Calculated properties

RbAgH2I4 (I222, no. 23) by HISS => volume 35.3 Å^3/atom
PtIn (R-3m, no. 166) by HSE06 => average DOS within approximately ±0.4 eV of the Fermi level 0.278 states/eV per atom, highest zone-center phonon frequency of the computed cell 148.9 1/cm
NbRhPtZn (I-4m2, no. 119) by r2SCAN+SOC => average DOS within approximately ±0.2 eV of the Fermi level 0.365 states/eV per atom, mean magnitude of the group velocity on the Fermi surface 3.191 10⁵ m/s
ordered GeS0.4Te0.6 (Cm, no. 8) by LDA => lowest zone-centre optic mode frequency (negative when imaginary) 46.50 1/cm
Pb2SnSe2Te (P3m1, no. 156) by PBEsol => volume 29.3 Å^3/atom
Sn3Ge11 (R3m) by HSE06 => theoretical electronic band gap 0.00 eV
Sc3RhNi2 (P4/mmm) by HSE06 (remark: without LO-TO splitting) => maximum zone-center phonon frequency (no LO-TO splitting) 288 1/cm
HfPdAl2 (P4/mmm, no. 123) by N12 => formation energy per atom -0.57 eV atom⁻¹
BeSe (beryllium selenide) (P4_2/mnm, no. 136), +2% uniaxial strain along [001] by GFN1-xTB (tight binding) (remark: without LO-TO splitting) => maximum zone-center phonon frequency (no LO-TO splitting) 602 1/cm; vs lab value: BeSe (F-43m): highest zone-centre phonon 501 cm⁻¹ (film, Raman scattering)
NbRuIrCo (Pmmm, no. 47), at 6 GPa by PET-OMat-S (machine-learned potential) (remark: without LO-TO splitting) => maximum zone-center phonon frequency (no LO-TO splitting) 218 1/cm
Nb2Ta (C2/m), +1.5% uniaxial strain along [100], other dimensions held by MS1 => average DOS within approximately ±0.2 eV of the Fermi level 1.440 states/eV per atom, mean magnitude of the group velocity on the Fermi surface 4.696 10⁵ m/s, energy relative to the unstrained structure 2.719 meV/atom, uniaxial normal stress (compression negative) 3.603 GPa
Sc2GaP (Cmcm, no. 63) by r2SCAN => formation energy per atom -1.20 eV atom⁻¹